Simulation summary

ScZr3C2ON (space group Pm) by r²SCAN => compression modulus 220 GPa
ZrGe2O6 (space group P42/mnm), spin polarisation off by r²SCAN => enthalpy of formation -2.35 eV per atom
BaGe2 (space group Pnma) by r²SCAN+rVV10 => average volume per atom 29.9 A^3/atom; vs experiment: BaGe2 (I41/amd): volume 27.76 Å³/atom (diffraction)
Ti3AlB4 (space group P-6m2) by r²SCAN+rVV10 => average volume per atom 10.7 A^3/atom
LiIr4Al3 (space group Im-3m) by r²SCAN => average volume per atom 13.0 A^3/atom
Nb2Mo3Ga3 (space group P63/mcm) by r²SCAN => average volume per atom 15.9 A^3/atom
(0001)-oriented BiScS3 surface (space group R3c) by r²SCAN => surface energy γ 0.55 J/m²
La2MnTiO6 (space group P21/c), start: r²SCAN by spin-polarised G0W0 from r²SCAN (with r²SCAN+U's spin-orbit coupling added) => r2SCAN+G0W0 band gap with SOC 2.98 eV, energy separation between spin-up and spin-down conduction band minima from single-shot GW on r2SCAN with SOC 0.00 eV, position of the lowest empty d state relative to the CBM from r²SCAN-based G₀W₀ with spin-orbit coupling 0.00 eV
wurtzite-derived Zn2SbN3 (space group Cmc21) by HSE => calculated Eg (direct) 1.51 eV, calculated Eg (with SOC) 1.51 eV; vs experiment: Zn2SbN3 (alloy, P63mc): band gap 1.55 eV (film, 4.25 K, near-band-edge photoluminescence)
CuNiSe2 (space group P-1), (010) surface by RPBE => DFT (RPBE) adsorption energy for H* -0.06 eV
MgCdSi2As4 (space group I-4), start: r²SCAN by G0W0 from r²SCAN => minimum direct gap from r²SCAN-based G₀W₀ 2.12 eV, direct QP gap minus fundamental QP gap (G_0W_0 from r2SCAN) 0.03 eV
NaTl-type LiCd (space group Fd-3m), (331) surface by r²SCAN => surface energy γ 0.73 J/m²